Simulation summary

Neutral Y(Pd) in YPd₂Al [P6₃/mmc] (32-atom cell, from the pure elements) was studied in rMS-RPBEl (remark: doubtful: it includes the strain energy of another functional's geometry), where its ΔE_f equals 2.96 eV. The (101̄1) facet of Y₂Pd₄Sn [R3̄m] (7.7 Å film) was studied in WC, where its work function φ equals 3.01 eV. As substituting for S in AgZn2InS4 [I-42m] (1 in 16) was studied in r²SCAN, where its unit-cell edge length a equals 5.578 Å, its lattice parameter c equals 11.35 Å, its avg. dopant–NN distance (4 neighbors) equals 2.476 Å and its lattice volume change on a per-atom basis equals 0.678 %. Within r²SCAN, Ge substituting for Al (site 3 of 4) in GaAl2N2P [P1] (1 in 8) is found to have a unit-cell edge length a of 3.396 Å, a b lattice parameter of 5.504 Å, a lattice parameter c of 9.068 Å, an avg. dopant–NN distance (3 neighbors) of 2.114 Å and a lattice volume change on a per-atom basis of 1.744 %. Mo4Cr [I4/m] was studied in HSE06, where its density of states within about 0.2 eV of the Fermi energy equals 0.466 states/eV per atom. Neutral V(O) (2-fold site) in KLaTi₂O₆ [C2/m] (30-atom cell) was studied in r2SCAN+rVV10, where its computed largest spacing between adjacent energy levels near the Fermi level equals 3.285 eV and its computed electronic gap between occupied and empty levels equals 0.637 eV. Within PBEsol, a neutral Cr vacancy (next to 8 Cr) in V3Cr5 [Im-3m] (32-atom cell, Cr-rich) is found to have a ΔE_f of 4.18 eV. Within PBEsol, Li2BaSrSb2 [P-3m1] is found to have a hole effective mass (harmonic mean over directions) of 0.169 m_e, a Voigt–Reuss–Hill shear modulus of 26.42 GPa, an isotropic Young's modulus in the Voigt–Reuss–Hill (VRH) scheme of 63.00 GPa, a stiffness matrix element C11 of 78.29 GPa and a stiffness matrix element C12 of 13.62 GPa. Cu₃AgSi₂Se₆ [P1] was studied in PET-OMat-S (machine-learned potential), where its ΔE_f equals -0.26 eV per atom. A nanosheet of GeSbTe₃ [R3̄] (2 layers) was studied in r2SCAN+D3(BJ), where its ionisation energy equals 4.88 eV. The (112̄0) facet of LiMnIrO₆ [P312] (5.0 Å film) was studied in HISS, where its computed band-gap energy equals 2.62 eV. Neutral V(As) (site 3 of 5) in GaAl₆P₂As₅ [R3m] (42-atom cell) was studied in r2SCANh (remark: doubtful), where its computed largest spacing between adjacent energy levels near the Fermi level equals 0.472 eV, its total magnetization of the cell equals 0.500 μB and its highest spin moment of any atom equals 0.051 μB. Within r²SCAN, L10 AuCu [P4/mmm] (remark: doubtful: the k-mesh, or the interpolation on it, may be too coarse) is found to have a unit-cell edge length a of 2.853 Å and a lattice parameter c of 3.576 Å. Experimentally, AuCu (P4/mmm) has a = 2.8, c = 3.67 Å (X-ray diffraction). Within LDA, Sr₄Bi₂S [I4/mmm] is found to have a volume of 35.6 Å³ per atom. Within vdW-DF3-opt2, the (100) surface of CaGeO3 perovskite [Pnma] (10.6 Å film) is found to have a computed band-gap energy of 1.77 eV. The (0001) facet of Au₂ZnGa₂ [P3̄m1] (10.5 Å film) was studied in r²SCAN, where its mean NN distance equals 2.642 Å, its vertical distance between the film's topmost and bottommost nuclei equals 9.052 Å and its smallest interatomic separation equals 2.605 Å. Within PET-OMat-S (machine-learned potential), Ta₂Ti₂Mo₅ [Fmm2] is found to have a volume of 16.4 Å³ per atom. Ag₂ZnSnS₄ [I4̄2m] was studied in DD-PBE0, where its computed largest spacing between adjacent energy levels near the Fermi level equals 1.280 eV and its computed electronic gap between occupied and empty levels equals 1.280 eV. Within HSE06, the (001) facet of α-cristobalite BeF₂ [P4₁2₁2] (5.0 Å film) is found to have a mean NN distance of 1.463 Å, a vertical distance between the film's topmost and bottommost nuclei of 4.002 Å and a smallest interatomic separation of 1.401 Å. Within PBEsol, BaAuSn [Cmcm] is found to have a volume of 30.8 Å³ per atom. Ru(Ta) (site 2 of 2) in anosovite-type Ta₃N₅ (1 in 18) was studied in r2SCAN+D3(BJ)-ATM, where its computed largest spacing between adjacent energy levels near the Fermi level equals 0.579 eV and its computed electronic gap between occupied and empty levels equals 0.579 eV. A neutral B vacancy in MgNi3B [Pm-3m] (35-atom cell) was studied in HISS (remark: doubtful: the average over energy may be far from the value at the Fermi level itself, and can even change the other way), where its density of states within about 0.4 eV of the Fermi energy equals 0.373 states/eV per atom. Within rVV10, a nanosheet of ZrPt₄S₅Se₅ [Cm] (2 layers) is found to have a computed band-gap energy of 0.32 eV. Within PBEsol, the (112̄0) facet of PtNi₂Si₃ [R3m] (7.4 Å film) is found to have a computed band-gap energy of 0.00 eV.